First-principles data

SevenNet-0 (machine-learned potential) predicts that Ba2TiVS6 in P-3m1 (+1% biaxial strain in the (0001) plane) has a mean atomic volume of 23.5 Å³/atom.

SevenNet-0 (machine-learned potential) predicts that HfVSi4 in Amm2 has a mean atomic volume of 14.8 Å³/atom.

PBEsol predicts that MnO6RuV2 in R3 has a mean atomic volume of 9.8 Å³/atom.

PBE gives Ge2NiTi in Pmn21 (under uniaxial strain of -2.25% in the [100] direction) a mean atomic volume of 15.0 Å³/atom.

PBEsol predicts that YbMn2SbBi in P3m1 (+1.6% uniaxial strain along [0001]) has a mean atomic volume of 24.6 Å³/atom.

Experiment gives B2Y (P6/mmm) a volume of 11.98 Å³/atom (diffraction). PBEsol gives AlB2-type B2Y a mean atomic volume of 11.8 Å³/atom.

PBEsol predicts that LuGa2AlS6 in R3 (+4.5% biaxial strain in the (0001) plane) has a mean atomic volume of 20.1 Å³/atom.

SevenNet-l3i5 (machine-learned potential) predicts that O6Pb2TiZr in Fm-3m has a mean atomic volume of 13.6 Å³/atom.

PBE predicts that SnSiO4 in R-3m has a mean atomic volume of 22.3 Å³/atom.

r2SCAN predicts that In3GaP4 in I422 (at 0.5 GPa) has a mean atomic volume of 20.1 Å³/atom.

MACE-MPA-0 (machine-learned potential) predicts that HfSi2O6 in C222 (at 4 GPa) has a mean atomic volume of 16.5 Å³/atom.

MACE-MPA-0 (machine-learned potential) predicts that NbRu2Ti in Pmma has a mean atomic volume of 15.4 Å³/atom.

rigid-ion Morse (force field) gives CaO6Sn2Sr in P4/mmm a mean atomic volume of 13.2 Å³/atom.

When Sb2Te3 (R-3m) is measured, the volume is 31.24 Å³/atom (diffraction). PBE+D3(BJ) gives beta-Sb2Te3 in C2/m a mean atomic volume of 30.8 Å³/atom.

In experiments on ZnS (P63mc), the volume is 19.81 Å³/atom (4-layer polytype, diffraction). PET-OMAD-S (machine-learned potential) gives 4H-ZnS in P63mc (started as P63mc (form 2)) a mean atomic volume of 19.2 Å³/atom.

PBEsol predicts that AlBiFe2O6 in R3 has a mean atomic volume of 10.8 Å³/atom.

rVV10 predicts that rock-salt CTh in Fm-3m has a mean atomic volume of 19.6 Å³/atom.

PBEsol gives Al2NiRu in P4/mmm a mean atomic volume of 12.5 Å³/atom.

MACE-MPA-0 (machine-learned potential) predicts that Si7C4Ge3 in Imm2 has a mean atomic volume of 14.1 Å³/atom.

As measured, C4FeSc3 (Immm) has a volume of 11.16 Å³/atom (293 K, diffraction). LDA predicts that C4FeSc3 in Immm has a mean atomic volume of 10.5 Å³/atom.

PET-MAD-S 1.6 (machine-learned potential) gives CuIr in P-6m2 (under uniaxial strain of -1.5% in the [1-100] direction) a mean atomic volume of 13.1 Å³/atom.

rigid-ion Morse (force field) gives MgO10Sn4Zn in Amm2 (-2% equibiaxial strain in (001)) a mean atomic volume of 12.6 Å³/atom.

LDA gives VTiC2 in P4/mmm a mean atomic volume of 9.1 Å³/atom.

rev-vdW-DF2 predicts that Mo3S8Sn in Imm2 has a mean atomic volume of 19.2 Å³/atom.

LDA predicts that CrMnSe2 in P-3m1 (under 2.5 GPa) (remark: not the ground state; doubtful: it relaxed to a cell whose proportions differ from the given one's by over 8%) has a mean atomic volume of 14.0 Å³/atom.

PBE predicts that CaCo10Ti in P6/mmm (remark: doubtful) has a mean atomic volume of 13.1 Å³/atom.

EAM (force field) gives Al6Co2Pt in P4/mmm (under 8 GPa) (remark: doubtful: it relaxed to a cell whose proportions differ from the given one's by over 8%) a mean atomic volume of 15.7 Å³/atom.

LDA predicts that ScInGa2O6 in R3 has a mean atomic volume of 10.7 Å³/atom.

PBE+D3(BJ) predicts that AsBi4ITe4 in C2/m (+2% equibiaxial strain in (100)) has a mean atomic volume of 33.4 Å³/atom.

PET-OMAD-S (machine-learned potential) predicts that AlAsInN in Pmm2 (+1.5% equibiaxial strain in (001)) (remark: doubtful: it relaxed to a cell whose proportions differ from the given one's by over 8%) has a mean atomic volume of 18.4 Å³/atom.

In experiments on unstrained LiH (Fm-3m), the volume is 8.45 Å³/atom (diffraction). PBE+D2 predicts that LiH in Fm-3m (-3.6% biaxial strain in the (111) plane) has a mean atomic volume of 6.6 Å³/atom.

PBE predicts that BaFe4Se6Sr in Amm2 (ferromagnetically ordered) has a mean atomic volume of 24.6 Å³/atom.